Crystal; Space group; Method; Remark; Result; experiment
InWO4; P-1; DFT-PBEsol; -; calculated minimum direct band gap 0.54 eV; -
PrVO4; P21/c; DFT-HSE06; 4f levels left out; calculated minimum direct band gap 5.20 eV; PrVO4 (I41/amd): band gap = 3.06 eV (optical absorption)
Rb2Pb2Te3; Pnma, no. 62; DFT-HSE06; -; "calculated minimum direct band gap 1.66 eV; calculated E_gap with SO coupling 1.11 eV"; -
Cd2ZnS3; Imm2, no. 44; DFT-HSE06; -; "calculated minimum direct band gap 2.37 eV; calculated E_gap with SO coupling 2.36 eV"; -
Na3WN3; Cc, no. 9; DFT-HSE06; -; "calculated minimum direct band gap 2.85 eV; calculated E_gap with SO coupling 2.83 eV; density ρ 4.57 g/cm^3; energy relative to competing phases -59 meV atom⁻¹"; -
SrZrTeO6; P312, no. 149; DFT-HSE06; -; calculated minimum direct band gap 4.62 eV; -
Cu3NbSe2S2; Cmm2; HSE06+D3; -; "calculated minimum direct band gap 2.83 eV; calculated E_gap with SO coupling 2.27 eV; density ρ 5.09 g/cm^3; energy relative to competing phases 15 meV atom⁻¹"; -
Mg2BN2Br; C2/c, no. 15; DFT-HSE06; -; "calculated minimum direct band gap 5.12 eV; calculated E_gap with SO coupling 4.64 eV"; -
In5SnSb3Te; P1; DFT-HSE06; -; calculated minimum direct band gap 0.30 eV; -
neodymium pyrosilicate (Nd2Si2O7); P21/c, no. 14; DFT-HSE06; 4f levels left out; calculated minimum direct band gap 6.37 eV; -
chalcopyrite LiGaTe2; I-42d; DFT-HSE06; -; "calculated minimum direct band gap 2.64 eV; calculated E_gap with SO coupling 2.24 eV"; band gap = 2.41 eV (chalcopyrite, single crystal, 298 K), band gap = 2.31 eV (chalcopyrite)
ordered AgInSe1.5S0.5; C2, no. 5; DFT-HSE06; -; "calculated minimum direct band gap 1.07 eV; calculated E_gap with SO coupling 1.03 eV"; -